{"formula": "ordered LiMg0.5Zn0.5As", "sg": "P-4m2", "xc": "DFT (LDA)", "calculated band gap [eV]": 1.08}
{"formula": "Sc3AuZn3Si2", "sg": "P-62m", "xc": "PET-MAD-S 1.6 (machine-learned potential)", "volume [Å³/atom]": 16.9}
{"formula": "CrB-type ZrSi", "case": "-1.2% uniaxial strain parallel to [010]", "xc": "DFT-PBEsol", "remark": "doubtful", "mean carrier speed at the Fermi energy [10⁵ m/s]": 4.679}
{"formula": "4Hb-TaS2", "sg": "P6_3/mmc", "case": "biaxial ε_∥ = +1%, (0001) plane", "experimental value": "unstrained TaS2 (Fmm2): volume = 35.06 Å³/atom (diffraction)", "xc": "r²SCAN+D3(BJ)", "volume [Å³/atom]": 19.5}
{"formula": "BaCaS2", "sg": "R-3m", "case": "-0.8% biaxial strain in the (0001) plane", "xc": "PET-MAD-S 1.6 (machine-learned potential)", "frequency of the lowest Γ-point optical mode (negative values denote imaginary frequencies) [cm^-1]": 108.8}
{"formula": "ordered LiBeP0.5As0.5", "sg": "P-6m2", "xc": "DFT-r2SCAN", "hole eff. mass (directional harmonic avg.) [m_e]": 0.374}
{"formula": "Ca6S5Se", "sg": "C2/m", "case": "-3% uniaxial strain parallel to [100]", "xc": "DFT-PBEsol", "calculated E_g^dir [eV]": 2.667}
{"formula": "NaNb3O8", "sg": "C2/c", "xc": "MACE-MPA-0+D3(BJ) (machine-learned potential)", "formation enthalpy [eV per atom]": -2.70}